DFT results

formula	space group	experiment	method	remark	ΔH_f [eV atom⁻¹]
cristobalite-type BPO4	I-4	-	RPBE	-	-2.1
LuAg2	I4/mmm	-	B3LYP	-	-0.4
Sc5Pb3	P63/mcm	formation enthalpy = -490.4 kJ/mol (high-temperature direct synthesis calorimetry)	r2SCAN+rVV10	-	-0.6
hexagonal cadmium sulfide	-	formation enthalpy = -144 kJ/mol (298 K)	PBE	-	-0.7
half-Heusler ZrCoSb	F-43m	-	r2SCANh	-	-0.7
cubic rubidium borohydride	F-43m	RbBH4 (Fm-3m): formation enthalpy = -246 kJ/mol (298 K)	HSE06	-	-0.4
barite-type potassium perchlorate	-	formation enthalpy = -432.8 kJ/mol (298.15 K)	revPBE	-	-0.5
zinc-blende mercury selenide	F-43m	formation enthalpy = -46 kJ/mol, or -0.24 eV/atom (298 K, thermochemical tables)	PBE	-	-0.2
EuCdGeSe4	Ama2	-	HSE06+D3	-	-1.0
alpha-zirconium monosilicide	Pnma	formation enthalpy = -37 kcal/mol (FeB type, 298 K)	r2SCAN	-	-1.0
Cs2Hg3I8	Cm	-	PBE0	it relaxed far from the starting structure	-0.9
tetragonal CsAuCl3 perovskite	I4/mmm	-	rev-vdW-DF2	-	-1.2
CsPbI2Br	Pnma	-	PBE	-	-1.1
Mn3B4	Immm	formation enthalpy = -236.4 kJ/mol, or -0.35 eV/atom (orthorhombic, 298 K)	PBEsol	-	-0.4
CuFeSe2 (copper iron selenide)	P-42m	-	B3LYP	-	-0.5
CePt2	Fd-3m	-	r2SCAN+rVV10	-	-1.1
α-manganese sulfate	-	formation enthalpy = -254.18 kcal/mol (298 K, calorimetry)	B3LYP	-	-1.7
defect chalcopyrite mercury gallium selenide	-	-	HSE06	-	-0.6
ordered Ba0.9Sr0.1TiO3	P4	-	B3LYP	-	-3.4
rock-salt rubidium chloride	Fm-3m	formation enthalpy = -435 kJ/mol, or -2.25 eV/atom (NaCl type)	rVV10	-	-2.1
Y2Mo4O15	P21/c	-	BEEF-vdW	-	-2.5
W18O49	P2/m	formation enthalpy = -2.13 eV/atom (monoclinic)	PET-OMATPES (a learned potential that was trained on r2SCAN), at its own relaxed structure and not DFT's	-	-2.2
chalcopyrite copper aluminum diselenide	-	-	AM05	-	-0.6
Sr-åkermanite (strontium magnesium disilicate)	P-421m	formation enthalpy = -3.3309 eV/atom (298 K)	MS2	-	-3.0